Simulation summary

Fe6Ga2C (space group P4/mmm)
functional: r2SCAN
a* − b*: -1.6

BeZnGe₂N₄ (space group No. 7)
functional: r2SCAN+rVV10
incompressibility: 199 GPa

TiGeSi (space group No. 63)
functional: r2SCAN, with independent particles
extinction coefficient κ of the film at a wavelength of 365 nm: 3.07
index of refraction of the film at 365 nm: 3.66

ε-Ti₂N, (1 0 1) facet
functional: r2SCAN
E_surf: 2.75 J/m^2

TaMgLaSrO₆ (space group No. 4), (1 1 -1) facet
functional: r2SCAN
E_surf: 1.44 J/m^2

In2SiSe (space group I-42d)
functional: r2SCANh
electronic part of the relative permittivity (ε_el): 10.28
lowest zone-centre optical mode frequency: 51 1/cm
highest zone-centre phonon wavenumber with the longitudinal-optical (LO) correction: 369 1/cm

double perovskite WMgBa₂O₆ (space group No. 225)
functional: r2SCAN+rVV10
incompressibility: 141 GPa
measured: bulk modulus = 137 GPa (powder, high-pressure equation of state)

V2Mn3Ga (space group Cmmm)
functional: r2SCAN, for the best-conducting or the mean polarisation
remark: above a zero of ε1 at 0.87 eV that is too damped to count
lowest plasmon energy ħω_p (highest-conductivity or averaged polarization): 15.82 eV

Hg5O4Br2 (space group Ibam)
functional: r2SCAN
incompressibility: 53 GPa

C14 Laves phase Au₂K (space group No. 194)
functional: r2SCAN
formation energy per atom: -0.34 eV atom⁻¹

Ga2TeS2 (space group I41md)
functional: r2SCANh
calculated E_g^dir: 3.21 eV
calculated SOC-corrected band gap: 3.02 eV
density: 4.23 g/cm^3
ΔE vs. competing phases: -22 meV atom⁻¹

BaLu2O4 (space group Pnma)
functional: PBE0
calculated E_g^dir: 5.46 eV
calculated SOC-corrected band gap: 5.43 eV
density: 8.78 g/cm^3
ΔE vs. competing phases: -1 meV atom⁻¹

paraelectric Ta₂Bi₂SrO₉ (space group No. 139)
functional: r2SCAN with the gap of HSE06, with independent particles
extinction coefficient κ of the film at a wavelength of 532 nm: 0.00
index of refraction of the film at 532 nm: 2.32

ZrHfPb₂O₆ (space group No. 8)
functional: G0W0 from r2SCAN (with r2SCAN's spin-orbit coupling added)
smallest direct bandgap in single-shot GW (G₀W₀) with spin–orbit effects: 3.77 eV
calculated G₀W₀+SOC gap difference E_g(direct) − E_g(fundamental): 0.00 eV

NiAs-type MgSe (space group No. 194)
functional: r2SCAN+rVV10
volume: 20.4 Å³/atom

Ca2PI (space group R-3m)
functional: PBEsol, with HSE06's band energies
remark: not converged
electron transport relaxation time τ_e: 15 fs
electron mobility along the highest-mobility axis (full matrix elements): 59 cm²/Vs
basal-plane electron mobility (tetragonal, trigonal or hexagonal crystal): 59 cm²/Vs
μ(m*_DOS/m_0)^(3/2) for electrons: 66 cm²/Vs
electron mobility along [001] (tetragonal) or [0001] (trigonal or hexagonal): 53 cm²/Vs

ZrGeTe₄ (space group No. 36)
functional: r2SCAN+rVV10
calculated E_g: 0.46 eV
measured: optical gap = 0.5 eV (roughly, an indirect gap, at room temperature, from a Tauc plot, on bulk flakes)

GaInAg₂O₄ (space group No. 164)
functional: HSE06
formation energy per atom: -1.13 eV atom⁻¹

Al2CS (space group R-3m), temperature: 300
functional: r2SCAN+rVV10
lattice thermal conductivity along the most conductive direction at 300 K (BTE, r2SCAN): 99.25 W m-1 K-1
isotope-pure κ_ph at T = 300 K, averaged over directions (BTE, r2SCAN): 68.72 W m-1 K-1
4-phonon to total scattering rate ratio for heat-carrying modes (phonon BTE, r2SCAN, 300 K): 3.6 %
phonon mean free path at which the normalized cumulative κ_L reaches 0.5 (BTE with r2SCAN, T = 300 K): 260.3 nm
a-axis lattice thermal conductivity at 300 K (r2SCAN, phonon BTE): 99.25 W m-1 K-1
b-axis κ_l at T = 300 K obtained by solving the BTE with the r²SCAN functional: 99.25 W m-1 K-1

lithium niobate-type ZnGeO₃
functional: r2SCAN+rVV10
net magnetic moment μ: 0.00 μB/atom

Pb₂CaO₃ (space group No. 62)
functional: HSE06
calculated E_g: 2.50 eV

delafossite AgLuO₂ (space group No. 166), temperature: 300, grain: 50, mass of: Lu, mass: 27.0
functional: Boltzmann equation in r2SCAN, with Lu's mass set to 27
average lattice thermal conductivity at 300 K for a grain size of 50 nm (BTE, r2SCAN, atomic mass of one element modified): 12.78 W m-1 K-1

Lu₂NaF₇ (space group No. 166)
functional: r2SCAN
volume: 13.5 Å³/atom

Ag₂Se (space group No. 62)
functional: r2SCAN+rVV10
volume: 20.0 Å³/atom
measured: Ag2Se (P212121): volume = 19.86 Å³/atom (290 K, diffraction)